HfSSe in P3m1, +1% biaxial strain in the (0001) plane by GW (G0W0@LDA) → calculated direct gap E_g,dir 2.381 eV
HfGe2TiO8 in C2/m, in the unit cell of HfZr2TiO8 by PBEsol → calculated direct gap E_g,dir 0.684 eV
GaAlAs2 in P3m1 by HSE06@PBE → calculated direct gap E_g,dir 1.631 eV
rock salt CaSe by r2SCAN → calculated direct gap E_g,dir 3.482 eV [experiment: smallest direct gap 4.9 eV]
Li2TiWO6 in R3 by GW (G0W0@PBEsol) → calculated direct gap E_g,dir 4.683 eV
Ca4Al2TaNbO12 in I4/mmm by PBEsol → calculated direct gap E_g,dir 1.347 eV
Na4SnO4 in P-1, ε_[001] = -1.5%, uniaxial by PBEsol → calculated direct gap E_g,dir 2.183 eV
Sr2PbTi3O9 in P4/mmm, (001) in-plane biaxial strain of -1% by mBJ → calculated direct gap E_g,dir 2.779 eV
Mo2SeTe3 in P3m1 by PBE0 → calculated direct gap E_g,dir 1.753 eV
GeSi5 in Imm2, at 8 GPa by PBEsol → calculated direct gap E_g,dir 0.783 eV
h-BN in P6_3/mmc by B3PW91 → calculated direct gap E_g,dir 5.218 eV [experiment: BN (hexagonal (layered), P63/mmc): smallest direct gap 6.42 eV (film, 300 K, photocurrent excitation spectroscopy)]
cubic CsPbBr3 in Pm-3m, +1.8% [110]/[001] shear strain by HSE06@PBE → calculated direct gap E_g,dir 1.919 eV